PbBi4Te7 (P-3m1): theory against experiment

Formation energy
- calculated, the RPA on formation and cohesion (on r²SCAN's orbitals): -0.276 eV/atom
- calculated, optB86b-vdW: -0.251 eV/atom
- calculated, rev-vdW-DF2: -0.256 eV/atom
- calculated, r²SCAN+rVV10: -0.306 eV/atom
- calculated, PBE+D3(BJ): -0.256 eV/atom
- lab: -223 kJ/mol, or -0.193 eV/atom (formation enthalpy)
- lab: -253 kJ/mol, or -0.2185 eV/atom (formation enthalpy, 298 K)

Lattice constant c
- calculated, r²SCAN+D3(BJ): 24.63 Å
- calculated, rev-vdW-DF2: 24.21 Å
- calculated, PBE+D3(BJ): 23.93 Å
- lab: 23.892 Å (kochkarite)

Lattice constant a
- calculated, PBE+D3(BJ): 4.416 Å
- calculated, r²SCAN+D3(BJ): 4.424 Å
- calculated, rev-vdW-DF2: 4.453 Å
- lab: 4.42 Å (powder X-ray diffraction)

Lattice thermal conductivity at 300 K
- calculated, r²SCAN+rVV10: 1.2 W/(m K)
- lab: 1.71 W/(m K) (thermal conductivity, in the basal plane, 295 K, less the electrons' part, phonon part of the measured thermal conductivity)
- lab: 0.52 W/(m K) (thermal conductivity, along c, 295 K, less the electrons' part, phonon part of the measured thermal conductivity)

Density
- calculated, PBE+D3(BJ): 7.957 g/cm³
- calculated, r²SCAN+rVV10: 7.69 g/cm³
- calculated, optB86b-vdW: 7.74 g/cm³
- calculated, rev-vdW-DF2: 7.732 g/cm³
- lab: 7.94 g/cm³ (kochkarite, measured specific gravity, natural mineral)
- lab: 7.89 g/cm³ (kochkarite, calculated from X-ray cell)

Band gap
- calculated, r²SCAN+rVV10: 0.71 eV
- calculated, PBE+D3(BJ): 0.34 eV
- calculated, LDA: 0.28 eV
- calculated, GLLB-SC: 0.77 eV
- calculated, HSE06: 0.74 eV
- calculated, r²SCAN: 0.55 eV
- calculated, optB86b-vdW: 0.37 eV
- calculated, rev-vdW-DF2: 0.34 eV
- calculated, vdW-DF-cx: 0.36 eV
- calculated, revPBE: 0.42 eV
- lab: 0.2 eV

Electron mass
- calculated, r²SCAN: 0.29 m_e
- calculated, r²SCAN+rVV10: 0.26 m_e
- calculated, PBE+D3(BJ): 0.111 m_e
- lab: 0.29 m_e (strongly degenerate n-type, plasma edge reflectivity)